Calculated properties

DFT (r2SCAN) gives MgNiC2O6 (space group R-3) a magnetic moment per atom of 0.2 μB/atom.
DFT (PBEsol) gives BaNdV₂O₅ (space group P4/mmm) (cell parameters taken from BaNdMn₂O₅) a magnetic moment per atom of 0.4 μB/atom.
HISS predicts that InFeGaF6 (space group C2) (spins up-up-down-down) has a magnetic moment per atom of 0.0 μB/atom.
hybrid DFT (HSE06) gives Pb₄TiRuO₈ (space group Cmmm) a magnetic moment per atom of 0.1 μB/atom.
DFT (PBEsol) predicts that Ru3Co (space group Immm) (remark: doubtful: it relaxed to a cell whose proportions differ from the given one's by over 8%) has a magnetic moment per atom of 0.3 μB/atom.
DFT (r2SCAN) predicts that Ca₃HfCrO₇ (space group I4mm) has a magnetic moment per atom of 0.2 μB/atom.
DFT (PBEsol) predicts that CrVZrN₃ (space group P3m1) ((0001) in-plane biaxial strain of -0.75%) has a magnetic moment per atom of 0.4 μB/atom.
r²SCAN+rVV10 predicts that Ru4Ni5 (space group I4/mmm) (on the lattice of Ru4Ir5) has a magnetic moment per atom of 0.6 μB/atom.
M06-SX predicts that Sr₃NiN₂O (space group P4/mmm) ((001) in-plane biaxial strain of +1.5%) has a magnetic moment per atom of 0.0 μB/atom.
DFT (PBEsol) predicts that SrCu₂SbF₈ (space group P1̄) has a magnetic moment per atom of 0.1 μB/atom.
DFT (PBEsol) gives perovskite FeTiO3 (space group Pnma) (remark: not the ground state) a magnetic moment per atom of 0.8 μB/atom.
DFT (PBEsol) gives MnAs₂O₆ (space group P3̄1m) a magnetic moment per atom of 0.6 μB/atom.
HSE06+D3(BJ) gives VSe₂ (space group P6₃mc) a magnetic moment per atom of 0.3 μB/atom.
DFT (r2SCAN) predicts that Cu₂NiO₂ (space group C2/c) (↑↑↓↓ spin order) has a magnetic moment per atom of 0.0 μB/atom.
DFT (LDA) predicts that MnCo₂Pt₅ (space group Cmmm) has a magnetic moment per atom of 1.0 μB/atom.
DFT (r2SCAN) gives Fe₇Co (space group R3̄m) a magnetic moment per atom of 2.5 μB/atom.
DFT (LDA) gives TiTaO₄ (space group I4̄m2) a magnetic moment per atom of 0.1 μB/atom.
hybrid DFT (HSE06) predicts that SrMnGa (space group P4/nmm) has a magnetic moment per atom of 1.3 μB/atom.
DSH predicts that TlAgMnSnBr₆ (space group R3) has a magnetic moment per atom of 0.5 μB/atom.
optB88-vdW predicts that Fe₃CoSi₄ (space group R3) ((0001) in-plane biaxial strain of +3.6%) has a magnetic moment per atom of 0.3 μB/atom.
hybrid DFT (HSE06) predicts that Ni₄Cu₃ (space group I4/mmm) (cell parameters taken from Zn₄Cu₃) (remark: doubtful: it relaxed to a cell whose proportions differ from the given one's by over 8%) has a magnetic moment per atom of 0.5 μB/atom.
rev-vdW-DF2 predicts that VPt₂Se₃Te₃ (space group P31m) has a magnetic moment per atom of 0.1 μB/atom.
DFT (r2SCAN) gives CsOsF₆ (space group R3̄m) (uniaxial strain ∥ [11̄00]: +1%) a magnetic moment per atom of 0.4 μB/atom.
BEEF-vdW predicts that cubic perovskite SrFeO₃ has a magnetic moment per atom of 0.7 μB/atom. Experimentally, SrFeO3 (Pm-3m) has a saturation moment per atom of 0.7 μB (in a saturating field, 4 K, pulsed-field magnetization along [111]).